| Crystal | Symmetry | lab value | Method | Atomic volume [Å^3/atom] |
|---|---|---|---|---|
| orthorhombic CeSi (cerium silicide) | Pnma, #62 | volume 24.42 Å³/atom (diffraction) | rVV10 | 23.9 |
| tetragonal MoSi2 | - | volume 13.42 Å³/atom (diffraction) | DFT (PBEsol) | 13.3 |
| Bi3(TeO6)(BO3) | P63 | volume 13.97 Å³/atom (293 K, diffraction) | r²SCAN+rVV10 | 13.8 |
| alpha-Mn2SiO4 | - | volume 11.61 Å³/atom (diffraction) | PBE+U | 12.1 |
| Mn2Mo3O8 | P63mc | volume 11.48 Å³/atom (293 K, diffraction) | optB88-vdW | 11.5 |
| tetragonal BaTiO3 | - | volume 12.86 Å³/atom (diffraction) | optB88-vdW | 13.1 |
| A-La2O3 | - | La2O3 (Ia-3): volume 18.62 Å³/atom (diffraction) | PBEsol, at 300 K with vibrations, on the crystal relaxed again in that | 16.2 |
| chalcostibite CuSbS2 | Pnma | volume 20.69 Å³/atom (diffraction) | r2SCAN meta-GGA | 21.0 |
| CoCO3 | R-3c | volume 9.39 Å³/atom (diffraction) | BLYP | 9.9 |
| B2 NiGa | Pm-3m | volume 12.09 Å³/atom (diffraction) | r²SCAN-L | 12.2 |
| cubic Laves phase GdIr2 | - | volume 17.93 Å³/atom (diffraction) | HSE06 hybrid DFT | 17.9 |
| orthorhombic CsPbBr3 | Pnma, #62 | volume 39.66 Å³/atom (293 K, diffraction) | HSEsol | 39.1 |
| C11b Hf2Cu | - | volume 18.64 Å³/atom (diffraction) | rev-vdW-DF2 | 18.4 |
| D022 VNi3 | I4/mmm | volume 11.14 Å³/atom (diffraction) | OFR2 | 10.8 |
| rhombohedral Bi2Te3 | R-3m | volume 33.87 Å³/atom (diffraction) | revPBE+D3 | 32.9 |
| orthorhombic CuSe3Br | Pmna, #53 | volume 24.80 Å³/atom (diffraction) | optB88-vdW | 25.7 |
| diopside (CaMgSi2O6) | C2/c, #15 | volume 10.98 Å³/atom (diffraction) | r²SCAN+D3 | 10.8 |
| orthorhombic BaZnF4 (barium zinc fluoride) | Cmc2_1, #36 | volume 14.79 Å³/atom (10 K, diffraction) | BEEF-vdW | 16.0 |
| Heusler Rh2CuSn | - | volume 14.51 Å³/atom (diffraction) | revPBE | 15.2 |
| monoclinic intermetallic WAl4 | Cm, #8 | - | rev-vdW-DF2 | 16.1 |
| cubic Na2Te (sodium telluride) | Fm-3m, #225 | volume 32.42 Å³/atom (diffraction) | HSE06 hybrid DFT | 32.1 |
| IrS2 | Pnma | volume 16.54 Å³/atom (diffraction) | revPBE | 17.4 |
| orthorhombic InBr (indium bromide) | Cmcm, #63 | volume 32.67 Å³/atom (diffraction) | HSE06 hybrid DFT | 33.8 |
| TmPt3 | Pm-3m | volume 16.48 Å³/atom (diffraction) | LAK | 17.5 |
| orthorhombic YbCl2 (ytterbium chloride) | Pbca, #61 | volume 25.61 Å³/atom (diffraction) | HSE06 hybrid DFT | 26.1 |
| NaCl-type YS | - | volume 20.65 Å³/atom (diffraction) | B3LYP | 21.7 |
| Ta4AlC3 MAX phase | - | volume 12.64 Å³/atom (293 K, diffraction) | r2SCAN meta-GGA | 12.8 |
| 1T-TiSe2 | - | volume 21.80 Å³/atom (diffraction) | r²SCAN+D3 | 21.8 |
| marokite (CaMn2O4) | - | volume 10.84 Å³/atom (280 K, diffraction) | PBE+U | 11.4 |
| monoclinic Ga4SnS7 (gallium tin sulfide) | Pc, #7 | volume 22.91 Å³/atom (293 K, diffraction) | DFT (PBEsol) | 22.8 |
| bismuthinite (Bi2S3) | Pnma | volume 24.91 Å³/atom (diffraction) | DFT (PBEsol) | 24.3 |
| orthorhombic Rh2Si (rhodium silicide) | Pnma, #62 | - | RPBE | 13.7 |